Simulation summary

tetragonal Ni3Co3Ru2 (#115)
functional: LDA
net magnetic moment μ: 0.49 μB per atom

Zn2TiSnO6 (C2/m)
functional: PBE
volume: 12.6 A^3/atom

α-caesium chloride, biaxial ε∥ = +1.5%, (001) plane
functional: PBE
volume: 38.0 A^3/atom
experimental value: unstrained CsCl (Pm-3m): volume = 34.84 Å³/atom (diffraction)

tetragonal Co2CaGe2 (#139), at the lattice parameters of YCo2Ge2
functional: PBEsol
calculated band gap: 0.00 eV